Simulation summary

| Formula | Space group | Case | Method | Remark | Atomic volume [Å^3/atom] | lab value |
|---|---|---|---|---|---|---|
| NbC | Pm$\bar{3}$m | - | DFT-PBEsol | - | 14 | NbC (Fm-3m): volume 11.16 Å³/atom (diffraction) |
| Mg2La2CuAgP4 | Cm | - | DFT-HSE06 | - | 21 | - |
| TaRuRh2 | P4/mmm | - | BEEF-vdW | - | 15 | - |
| CrB-type YCo | Cmcm | - | DFT-HSE06 | - | 22 | - |
| In$_{3}$Ga$_{2}$P$_{2}$As$_{3}$ | R3m | - | MACE-MPA-0 (machine-learned potential) | - | 26 | - |
| PtNiSi | P3m1 | - | DFT-PBEsol | - | 13 | - |
| Ca2PbBr6 | C2/m | - | vdW-DF2 | - | 37 | - |
| CaIn$_{2}$O$_{4}$ | Fd$\bar{3}$m | - | DFT-HSE06 | - | 14 | - |
| HgBr | I4/mmm | - | PBEsol+D3(BJ) | - | 28 | volume 30.00 Å³/atom (diffraction) |
| WTiMo2S8 | P-6m2 | - | rVV10 | - | 19 | - |
| Na$_{2}$Mg$_{2}$AsSb | P4mm | - | optPBE-vdW | - | 26 | - |
| AuReO$_{4}$ | I$\bar{4}$ | - | MACE-MPA-0 (machine-learned potential) | doubtful: it relaxed to a cell whose proportions differ from the given one's by over 8% | 18 | - |
| W$_{2}$IrRh | P4/mmm | - | DFT-r2SCAN | - | 15 | - |
| Hg3S2Se | Immm | - | DFT (LDA) | - | 21 | - |
| K$_{2}$Li$_{2}$PtO$_{4}$ | C2/m | +1% uniaxial deformation along [001] | DFT-r2SCAN | - | 12 | - |
| Ta$_{3}$W$_{2}$Co | P4/mmm | - | DFT-PBEsol | - | 16 | - |
| La$_{2}$AlSi$_{2}$ | Immm | - | r2SCAN+D3(BJ) | - | 23 | - |
| Cu$_{2}$In | I4/mmm | - | DFT-PBEsol | - | 15 | - |
| V5Ge | Cmmm | - | DFT-r2SCAN | - | 13 | - |
| NiCd$_{2}$Zn$_{3}$O$_{6}$ | R3 | - | DFT-PBEsol | - | 13 | - |
| Au$_{2}$GeS$_{3}$ | Cc | - | DFT-PBEsol | - | 22 | - |
| ZrV$_{4}$W | F$\bar{4}$3m | external pressure of 9 GPa | SevenNet-l3i5 (machine-learned potential) | - | 15 | - |
| TiSi$_{3}$C$_{4}$ | Cm | - | DFT-PBEsol | - | 11 | - |
| Lu4CS2 | Cmmm | - | DFT-r2SCAN | - | 21 | - |